crystal, space group, case, functional, remark, volume [Å³/atom], observed
cristobalite-type BPO4, I-4, -, PBE, -, 11.0, volume = 10.38 Å³/atom (diffraction)
tetragonal CdZn2S3, I-4m2, (001) in-plane biaxial strain of +1%, PET-OMat-S (machine-learned potential), -, 22.2, -
trigonal CdZn3S4, P3m1, +1.2% [1-100] uniaxial strain, Stillinger-Weber (force field), -, 21.1, -
tetragonal Cs2SnBr4Cl2, I4/mmm, -, LDA, -, 30.7, -
orthorhombic Fe3Co2, Fmmm, -, EAM (force field), -, 11.5, -
rhombohedral CsNaCl2, R-3m, -, PET-OMAD-S (machine-learned potential), -, 30.3, -
rhombohedral Zn5STe4, R3m, -, Stillinger-Weber (force field), -, 26.5, -
monoclinic Al2B4N5P, Cm, at 1.5 GPa, rVV10, -, 11.9, -
Ti2WGe6, C222, -, PBEsol, -, 15.2, -
orthorhombic NbSnO4, Cmmm, at 3 GPa, PBEsol, -, 11.9, -
Ti3TlC, Pm-3m, -, rSCAN, -, 15.2, -
HfVO4, P21/c, -1.6% uniaxial strain along [010], MACE-MPA-0 (machine-learned potential), -, 11.5, -
c-Si, -, -, Tersoff (force field), -, 20.0, volume = 20.02 Å³/atom (diffraction)
tetragonal MgYGaO4, I4mm, -, MACE-MPA-0+D3(BJ) (machine-learned potential), -, 11.5, -
rhombohedral Ge3Si7, R3m, (010) in-plane biaxial strain of -1.6%, GFN1-xTB (tight binding), -, 22.1, -
ZrNiAl-type LaPtSn, -, -, rSCAN, -, 23.9, LaPtSn (Pnma): volume = 23.63 Å³/atom (diffraction)
tetragonal HfWN2, P4/mmm, -, r2SCAN, -, 10.8, -
tetragonal CaMnSe3, I4/m, -, PBE, not the ground state, 22.4, -
MoBiF, P-6m2, -, rev-vdW-DF2, -, 19.5, -
SiSn, Fm-3m, -, GFN1-xTB (tight binding), -, 19.6, -
beta-Sn, -, -, SevenNet-0 (machine-learned potential), -, 28.8, volume = 27.05 Å³/atom (diffraction)
orthorhombic Au2Se3, Fdd2, -, PBE, -, 24.6, -
trigonal Au2CuSn3, P-3m1, -2% [1-100] uniaxial strain, PBEsol, -, 20.9, -
rhombohedral TiSiC2, R3m, -, SevenNet-l3i5 (machine-learned potential), -, 12.0, -
tetragonal LuPrSn6, P4/mmm, (001) in-plane biaxial strain of +1.6%, PBE, -, 26.6, -
orthorhombic TlGaSe2, I222, +2% [010] uniaxial strain, PET-OMat-S (machine-learned potential), -, 27.9, unstrained TlGaSe2 (I4/mcm): volume = 26.01 Å³/atom (diffraction)
monoclinic TiGeSi, P2, at 8 GPa, PBE, -, 14.3, -
orthorhombic NaTlZn2F6, Pmm2, at 5 GPa, SevenNet-0 (machine-learned potential), -, 13.2, -
tetragonal SnGe, I-4m2, -, PBEsol, -, 22.6, -
spinel CoNi2S4, Fd-3m, at 8 GPa, r2SCAN, -, 13.7, -
hexagonal Hg2STe, P6_3mc, -, PET-OMat-S (machine-learned potential), -, 31.9, -
orthorhombic MnPO4, Cmcm, -, SevenNet-0 (machine-learned potential), -, 11.3, -